{"compound": "Ce2ZrO6", "space_group": "P-3m1, no. 164", "system": "+1.6% biaxial strain parallel to (0001)", "method": "CHGNet 0.3.0+D3(BJ) (machine-learned potential)", "energy relative to the unstrained cell [meV/atom]": 4.963, "mean in-plane stress, positive in tension [GPa]": 3.767}
{"compound": "ordered Zr0.5Ti0.5N", "space_group": "P-6m2, no. 187", "system": "+1.5% biaxial strain parallel to (0001)", "method": "GGA-PBEsol", "remark": "without LO-TO splitting", "top optical phonon [cm-1]": 672}
{"compound": "SrSnO3", "space_group": "P4/mbm, no. 127", "method": "rigid-ion Morse (force field)", "volume [Å³/atom]": 13, "experimental value": "SrSnO3 (Pnma): volume = 13.13 Å³/atom (diffraction)"}
{"compound": "Au2Pt", "space_group": "P63/mmc, no. 194", "method": "r²SCAN", "remark": "doubtful: it includes the strain energy of another functional's geometry", "energy of formation [eV/atom]": 0.1}
{"compound": "perovskite-type YRh3B", "method": "GGA-PBEsol", "density of states within about 0.2 eV of the Fermi level [states/eV per atom]": 0.693}
{"compound": "Sc2NbVGa4Sb4", "space_group": "C222, no. 21", "method": "GGA-PBEsol", "density [g/cm³]": 7.304, "mean distance to the nearest neighbour [Å]": 2.748, "lattice constant a [Å]": 9.144, "lattice constant b [Å]": 9.249, "lattice constant c [Å]": 5.375, "mean distance from the Ga site to its first shell of neighbours [Å]": 3.081}
{"compound": "Al3PAsSb", "space_group": "Imm2, no. 44", "method": "r²SCAN", "hole mass (harmonic mean over directions) [m_e]": 0.271}
{"compound": "AlB2-type ScB2", "system": "at 12 gigapascals", "method": "GGA-PBEsol", "density of states within about 0.2 eV of the Fermi level [states/eV per atom]": 0.296, "mean Fermi velocity [10⁵ m/s]": 6.203}
{"compound": "Sn2SeTe", "space_group": "Amm2", "method": "rev-vdW-DF2", "volume [Å³/atom]": 30}
{"compound": "ordered AlAs0.4Sb0.6", "space_group": "I-4m2, no. 119", "method": "mBJ", "mean electron mass [m_e]": 0.22}
{"compound": "HfTaN2", "space_group": "P-6m2, no. 187", "method": "GGA-PBE", "volume [Å³/atom]": 11}
{"compound": "YAsSe2Te2", "space_group": "P-6m2", "system": "on the lattice of YTaSe2Te2", "method": "PBE+D3(BJ)", "mean distance to the nearest neighbour [Å]": 2.862, "mean distance from the As site to its 6 nearest neighbours [Å]": 2.916}
{"compound": "CaZn4Cu", "space_group": "Cmmm, no. 65", "system": "+1.5% biaxial strain parallel to (001)", "method": "PBE+D3(BJ)", "density of states within about 0.2 eV of the Fermi level [states/eV per atom]": 0.436}
{"compound": "Nb3CrN4", "space_group": "Imm2, no. 44", "system": "-0.5% biaxial strain parallel to (010)", "method": "CHGNet 0.3.0 (machine-learned potential)", "energy relative to the unstrained cell [meV/atom]": 0.739, "mean in-plane stress, positive in tension [GPa]": -2.347}
{"compound": "Ga5SbAs6", "space_group": "Pmm2, no. 25", "method": "revPBE+D3", "remark": "doubtful: it includes the strain energy of another functional's geometry", "energy of formation [eV/atom]": -0.2}
{"compound": "TiCo", "space_group": "Pm-3m, no. 221", "method": "GGA-PBE", "remark": "not the ground state; doubtful", "spin polarisation near the Fermi level [%]": 33.30}